We ran r2SCANh on NaAgGa2O4 (P-3m1, no. 164) and found that its volume is 11.0 Å3/atom.
When Sr3SbN (P63/mmc, no. 194) is calculated with r2SCAN+rVV10, the volume is 27.9 Å3/atom.
We ran r2SCAN on calcite-type FeBO3 (R-3c) and found that its volume is 8.9 Å3/atom. In the lab, it shows a volume of 8.95 Å³/atom (diffraction).
When Pd4SbAs (Cmc21) is calculated with r2SCAN+rVV10, the volume is 16.4 Å3/atom.